DFT results

Calculations on Al (Fm-3m) (+0.75% biaxial strain in the (001) plane) with r2SCAN yield a density of states within about 0.2 eV of the Fermi level of 0.353 states/eV per atom, a mean Fermi velocity of 15.40 10⁵ m/s, a Drude plasma energy (mean over directions) of 12.39 eV, a Drude plasma energy (in the basal plane) of 12.47 eV, a Drude plasma energy (along c) of 12.23 eV and a resistivity times mean free path, ρλ (mean over directions) of 5.304 10⁻¹⁶ Ω m². Experiment gives unstrained Al (Fm-3m) a plasma energy of 14.76 eV (Drude fit to measurements, epsilon infinity taken as 1), a plasma energy of 12.5 eV (298 K, intraband Drude strength, optical), a plasma energy of 15.3 eV (Drude fit to optical data) and a product of resistivity and mean free path of 7.6 10⁻¹⁶ Ω m² (single crystal, by Fuchs' model, residual resistivity against thickness).
With WC, we obtain for B2 MgLa a density of states within about 0.2 eV of the Fermi level of 0.986 states/eV per atom, a mean Fermi velocity of 3.738 10⁵ m/s, a Drude plasma energy (mean over directions) of 3.822 eV and a resistivity times mean free path, ρλ (mean over directions) of 14.45 10⁻¹⁶ Ω m².
With PBEsol, we obtain for Au1 Li3 (Fm3̄m, no. 225) a density of states within about 0.2 eV of the Fermi level of 0.328 states/eV per atom, a mean Fermi velocity of 7.251 10⁵ m/s, a shear modulus (Hill average) of 10.76 GPa, a Young's modulus (Hill average) of 29.45 GPa, an elastic constant C11 of 39.34 GPa and an elastic constant C12 of 35.96 GPa.
With PBEsol, we obtain for As1 Ga3 N2 (P3m1, no. 156) a density of states within about 0.2 eV of the Fermi level of 0.138 states/eV per atom, a Drude plasma energy (mean over directions) of 2.815 eV, a Drude plasma energy (in the basal plane) of 3.168 eV, a Drude plasma energy (along c) of 1.926 eV, a resistivity times mean free path, ρλ (mean over directions) of 40.67 10⁻¹⁶ Ω m² and a resistivity times mean free path, ρλ (in the basal plane) of 33.38 10⁻¹⁶ Ω m².
Calculations on AlB2-type molybdenum diboride (12 GPa) with PBE yield a density of states within about 0.2 eV of the Fermi level of 0.478 states/eV per atom and a mean Fermi velocity of 6.623 10⁵ m/s.
Calculations on α-NiS (P63/mmc) (-1.6% uniaxial strain along [1-100]) with LDA yield a density of states within about 0.2 eV of the Fermi level of 0.590 states/eV per atom, an energy relative to the unstrained cell of 0.978 meV/atom and a uniaxial stress, positive in tension of -1.535 GPa.
Calculations on Al1 Ni1 Ru1 Ta1 (P4mm, no. 99) with PBEsol yield a density of states within about 0.2 eV of the Fermi level of 0.822 states/eV per atom, a mean Fermi velocity of 3.490 10⁵ m/s, a shear modulus (Hill average) of 66.54 GPa, a Young's modulus (Hill average) of 180.6 GPa, an elastic constant C11 of 279.8 GPa and an elastic constant C12 of 149.4 GPa.
Calculations on rock-salt lanthanum monoselenide with PBE+D3(BJ) yield a density of states within about 0.2 eV of the Fermi level of 0.601 states/eV per atom and a mean Fermi velocity of 6.821 10⁵ m/s.
With r2SCAN, we obtain for TiNbC (P3m1) a density of states within about 0.2 eV of the Fermi level of 0.944 states/eV per atom, a mean Fermi velocity of 2.704 10⁵ m/s, a Drude plasma energy (mean over directions) of 4.256 eV, a Drude plasma energy (in the basal plane) of 4.287 eV, a Drude plasma energy (along c) of 4.194 eV and a resistivity times mean free path, ρλ (mean over directions) of 8.432 10⁻¹⁶ Ω m².
Calculations on Al1 C1 N1 W1 (P3m1, no. 156) with LAK yield a density of states within about 0.2 eV of the Fermi level of 0.232 states/eV per atom and a mean Fermi velocity of 4.102 10⁵ m/s.
With BLYP, we obtain for A15 V₃Pt a density of states within about 0.2 eV of the Fermi level of 1.595 states/eV per atom.
Calculations on Ag1 Au1 Sn1 (I4/mmm, no. 139) with PBEsol yield a density of states within about 0.2 eV of the Fermi level of 0.348 states/eV per atom, a shear modulus (Hill average) of 25.00 GPa, a Young's modulus (Hill average) of 69.20 GPa, an elastic constant C11 of 118.2 GPa, an elastic constant C12 of 94.46 GPa and an elastic constant C13 of 84.88 GPa.
Calculations on Al1 C1 W1 Zr1 (P6̄m2, no. 187) with PBEsol yield a density of states within about 0.2 eV of the Fermi level of 0.549 states/eV per atom, a shear modulus (Hill average) of 108.6 GPa, a Young's modulus (Hill average) of 269.5 GPa, an elastic constant C11 of 309.6 GPa, an elastic constant C12 of 94.32 GPa and an elastic constant C13 of 117.1 GPa.
Calculations on Lu1 Ru2 Si2 (I4/mmm, no. 139) with LDA yield a density of states within about 0.2 eV of the Fermi level of 0.504 states/eV per atom.
With WC, we obtain for B2 AgCd a density of states within about 0.2 eV of the Fermi level of 0.250 states/eV per atom, a mean Fermi velocity of 14.61 10⁵ m/s, a Drude plasma energy (mean over directions) of 9.249 eV and a resistivity times mean free path, ρλ (mean over directions) of 8.854 10⁻¹⁶ Ω m².
With PBEsol+SOC, we obtain for Au3 Pb1 (Pm3̄m, no. 221) a density of states within about 0.2 eV of the Fermi level of 0.342 states/eV per atom and a mean Fermi velocity of 7.980 10⁵ m/s.